DFT results

1. Sc2Se3 [R-3]: mTASK theoretical max. energy gap near EF 2.105 eV, theoretical E_LUMO − E_HOMO 2.105 eV [measured: Sc2Se3 (Fddd): band gap 2.13 eV]
2. Sr2NiPoO6 [C2/m], S substituting for O (5-fold site), 1 in 18: PBEsol0 (remark: doubtful) theoretical max. energy gap near EF 1.241 eV, theoretical E_LUMO − E_HOMO 1.241 eV
3. AgHS [Aem2], P_S, 1-in-8 replacement: HSE06+D3(BJ) theoretical max. energy gap near EF 2.671 eV, theoretical E_LUMO − E_HOMO 0.000 eV
4. Mo3S5Te, sheet: DFT (LDA) theoretical max. energy gap near EF 1.369 eV, theoretical E_LUMO − E_HOMO 1.369 eV
5. Ga8Te3SeS4 [P1], neutral Se_i, 32 atoms per supercell: HSE06+D3(BJ) theoretical max. energy gap near EF 1.407 eV, theoretical E_LUMO − E_HOMO 1.407 eV
6. Al4SrBaO8 [P-31m], neutral Ba_i, 42 atoms per supercell: DFT-PBEsol theoretical max. energy gap near EF 4.080 eV, theoretical E_LUMO − E_HOMO 0.273 eV
7. InSb5Te9 [P3m1]: B3LYP (remark: doubtful) theoretical max. energy gap near EF 0.616 eV, theoretical E_LUMO − E_HOMO 0.616 eV
8. InGaZnO4 (IGZO) [R3m], Nb_Ga, 1-in-4 replacement: DFT-HSE06 (remark: doubtful: the moment doesn't fit the electron count, so bands are partly filled on this k-mesh) theoretical max. energy gap near EF 2.759 eV, theoretical E_LUMO − E_HOMO 0.000 eV, cell spin magnetic moment 1.25 μ_B, largest on-site spin moment 0.960 μ_B [measured: undoped InGaZnO4 (R-3m): band gap 3.5 eV (single crystal)]
9. Li10N3Br [P-6m2], neutral Xe_i, 28 atoms per supercell: sX-LDA theoretical max. energy gap near EF 2.147 eV, theoretical E_LUMO − E_HOMO 2.147 eV
10. Zn3HgO4 [Pmn2_1], N_O (site 2 of 3), 1-in-16 replacement: DFT-HSE06 theoretical max. energy gap near EF 1.078 eV, theoretical E_LUMO − E_HOMO 1.078 eV, cell spin magnetic moment 1 μ_B, largest on-site spin moment 0.464 μ_B
11. KB2SbO6 [R-3]: DFT-r2SCAN theoretical max. energy gap near EF 4.338 eV, theoretical E_LUMO − E_HOMO 4.338 eV
12. β-cristobalite silicon dioxide [I-42d], Bi_Si, 12.5% Bi doping: B1WC theoretical max. energy gap near EF 4.047 eV, theoretical E_LUMO − E_HOMO 1.614 eV, cell spin magnetic moment 1 μ_B, largest on-site spin moment 0.162 μ_B [measured: undoped SiO2 (phase not stated): band gap 9.0 eV (indirect)]
13. 2H-molybdenum ditelluride [P6_3/mmc], Ti_Mo, 1-in-8 replacement: rVV10 (remark: doubtful: the cell isn't fully relaxed) theoretical max. energy gap near EF 0.277 eV, theoretical E_LUMO − E_HOMO 0.000 eV [measured: undoped MoTe2 (2H, P63/mmc): band gap 1.0 eV]
14. AlCa3Na3Sb4 [P6_3mc]: r2SCAN+D3(BJ)-ATM theoretical max. energy gap near EF 0.760 eV, theoretical E_LUMO − E_HOMO 0.760 eV
15. Al3InP2As2 [P3m1], neutral Al_In, 72 atoms per supercell: PBEsol0 theoretical max. energy gap near EF 2.950 eV, theoretical E_LUMO − E_HOMO 2.950 eV
16. titanite-type CaGe2O5 [C2/c]: r2SCAN+D3(BJ)-ATM theoretical max. energy gap near EF 3.544 eV, theoretical E_LUMO − E_HOMO 3.544 eV
17. Pb8S5Se3 [Cm]: DFT-HSE06 theoretical max. energy gap near EF 0.825 eV, theoretical E_LUMO − E_HOMO 0.825 eV
18. Zr2HfS3Se3, sheet: DFT-HSE06 theoretical max. energy gap near EF 1.589 eV, theoretical E_LUMO − E_HOMO 1.589 eV
19. CdSnO3 [Pnma], Se substituting for O (3-fold site), 8.33% Se: evGW0@r2SCAN theoretical max. energy gap near EF 1.511 eV, theoretical E_LUMO − E_HOMO 1.511 eV [measured: undoped CdSnO3 (Pnma): optical gap 3.0 eV (at an unstated temperature)]
20. Al4AsSb3 [I-42m], neutral As_i, 32 atoms per supercell: DFT-HSE06 theoretical max. energy gap near EF 0.818 eV, theoretical E_LUMO − E_HOMO 0.000 eV
21. glaserite-type Ru2NaRb3O8, neutral Na_i, 28 atoms per supercell: TASK theoretical max. energy gap near EF 0.427 eV, theoretical E_LUMO − E_HOMO 0.249 eV
22. Zn7MgS5Te3 [Cm]: vdW-DF3-opt2 theoretical max. energy gap near EF 0.839 eV, theoretical E_LUMO − E_HOMO 0.839 eV
23. AgBO2 (silver metaborate) [C2/m]: DFT-HSE06 theoretical max. energy gap near EF 3.246 eV, theoretical E_LUMO − E_HOMO 3.246 eV
24. Ga4In2P5As [P3m1]: vdW-DF3-opt1 theoretical max. energy gap near EF 0.586 eV, theoretical E_LUMO − E_HOMO 0.586 eV
25. Al2In2As3Sb [Pmm2], Te_As (site 3 of 3), 1-in-12 replacement: DFT-r2SCAN theoretical max. energy gap near EF 0.558 eV, theoretical E_LUMO − E_HOMO 0.000 eV
26. Al3NP2 [P3m1], neutral V_Al (site 6 of 6), 48 atoms per supercell: vdW-DF-C09 (remark: doubtful: the moment doesn't fit the electron count, so bands are partly filled on this k-mesh) theoretical max. energy gap near EF 0.606 eV, theoretical E_LUMO − E_HOMO 0.000 eV
27. Pt2SnS2Se4 [P3m1], neutral V_S (next to 3 Sn), 36 atoms per supercell: HSE06+D3(BJ) theoretical max. energy gap near EF 0.363 eV, theoretical E_LUMO − E_HOMO 0.363 eV
28. AlGa4PSb4 [Imm2], neutral Sb_Ga (site 4 of 4), 30 atoms per supercell: DFT-HSE06 theoretical max. energy gap near EF 0.608 eV, theoretical E_LUMO − E_HOMO 0.608 eV
29. La3YSc2O9 [Cm], neutral Sc vacancy (4-fold site), 45-atom cell: DFT-HSE06 theoretical max. energy gap near EF 2.605 eV, theoretical E_LUMO − E_HOMO 2.465 eV, cell spin magnetic moment 1 μ_B, largest on-site spin moment 0.576 μ_B
30. rutile germanium oxide [P4_2/mnm]: DFT-HSE06 theoretical max. energy gap near EF 3.776 eV, theoretical E_LUMO − E_HOMO 3.776 eV [measured: band gap 4.68 eV (rutile)]
31. Hg2OCl [P-1], Ga_Hg (2-fold site), 1-in-16 replacement: DFT-r2SCAN theoretical max. energy gap near EF 1.849 eV, theoretical E_LUMO − E_HOMO 0.000 eV
32. PtTiS2Se2 [Pm], neutral V_S (next to 1 Pt and 2 Ti), 24 atoms per supercell: DD-r2SCANH+SOC (remark: doubtful: the cells may differ in a second way, such as a distortion that only some of them made, so their differences needn't come from the stated change) theoretical max. energy gap near EF 0.739 eV, theoretical E_LUMO − E_HOMO 0.739 eV